We ran PET-MAD-S 1.6 (machine-learned potential) on WHfSi₄ (F222) and found that its volume per atom is 14.5 A^3/atom.
When Pb3Si7 (I-4m2) (on the lattice of Sn3Si7) is calculated with r2SCAN, the calculated energy gap is 0.00 eV.
When Bi₄Mn₂CaSr (P4mm) (-1.2% uniaxial strain along [100]) is calculated with PBEsol (remark: not the ground state), the spin polarization near the Fermi level is -21.54 %, the highest spin moment of any atom is 3.786 μB, the strain energy is 0.644 meV per atom and the uniaxial stress (tension positive) is -0.674 GPa.
When hcp Y (P63/mmc) (+2.4% biaxial strain in the (0001) plane) is calculated with PET-OMat-S (machine-learned potential), the volume per atom is 33.9 A^3/atom. In the lab, unstrained Y (P63/mmc) shows a volume of 33.18 Å³/atom (diffraction).
When Ti₂CaBaO₆ (Pmm2) (+3% uniaxial strain along [010]) is calculated with rigid-ion Morse (force field) (remark: doubtful), the strain energy is 4.978 meV per atom and the uniaxial stress (tension positive) is 4.231 GPa.
We ran PET-OMAD-S (machine-learned potential) on AlIn₄AsSb₄ (R3m) and found that its formation energy from the elements is -0.09 eV/atom.
We ran PET-MAD-S 1.6 (machine-learned potential) on Sc₅YN₆ (Pmmm) (+0.8% biaxial strain in the (001) plane) and found that its strain energy is 2.032 meV per atom and its mean in-plane normal stress in the tension-positive convention is 3.381 GPa.
When NiCuSnBi (Pmm2) is calculated with PET-OMat-S (machine-learned potential) (remark: without LO-TO splitting), the highest-frequency Γ mode without LO–TO splitting is 241 cm^-1.
We ran EAM (force field) on Al₂Cu₃Ni₃ (P4̄m2) (-1.5% biaxial strain in the (110) plane, other dimensions held) and found that its strain energy is 2.642 meV per atom and its mean in-plane normal stress in the tension-positive convention is -2.260 GPa.
When hexagonal mercury(II) oxide is calculated with PBE+D3(BJ), the crystal density is 10.62 g/cm^3, the a-axis length is 3.649 Å and the c is 8.812 Å. When it is measured, the density is 11.14 g/cm³ (trigonal) and a = 3.577, c = 8.681 Å (trigonal).
We ran PBEsol on MnOTe (Imm2) (-2% biaxial strain in the (001) plane) and found that its net magnetic moment μ is 0.00 μB/atom.
When TiZr₂Pb₃O₉ (Pm) (-1% biaxial strain in the (001) plane) is calculated with PBEsol, the volume per atom is 13.8 A^3/atom.